Simulation summary

DFT (PBEsol) predicts that cobalt metal (Co) (space group Fm-3m) has a near-Fermi-level density of states (DOS, window half-width ≈ 0.2 eV) of 1.142 states/eV per atom, an avg. Fermi velocity vF of 3.742 10⁵ m/s, a spin polarization around the Fermi energy of -73.83 %, a Hill shear modulus of 113.7 GPa, an isotropic Young's modulus in the Voigt–Reuss–Hill (VRH) scheme of 294.1 GPa and a C11 of 326.4 GPa. In the lab, Co (Fm-3m) shows a Young's modulus of 199.7 GPa (β (fcc), 298 K) and a C11 of 225 GPa (298 K). In the lab, Co (P63/mmc) shows a shear modulus of 80 GPa (298 K). revPBE predicts that MoZrC2 (space group P4/mmm) (uniaxial strain ∥ [001]: +2.25%) has a near-Fermi-level density of states (DOS, window half-width ≈ 0.2 eV) of 0.454 states/eV per atom, an avg. Fermi velocity vF of 5.887 10⁵ m/s, an E_strain of 8.853 meV atom⁻¹ and an applied uniaxial stress (σ > 0 for tension) of 10.35 GPa. vdW-DF-cx predicts that AlMnLa2O6 (space group P4/mmm) (at 8 GPa) (remark: doubtful) has a near-Fermi-level density of states (DOS, window half-width ≈ 0.2 eV) of 0.207 states/eV per atom, a spin polarization around the Fermi energy of -46.75 % and a largest local spin magnetic moment μ_spin of 2.971 Bohr magnetons. DFT (PBE) predicts that Rh3MoZr2 (space group R-3m) has a near-Fermi-level density of states (DOS, window half-width ≈ 0.2 eV) of 0.904 states/eV per atom.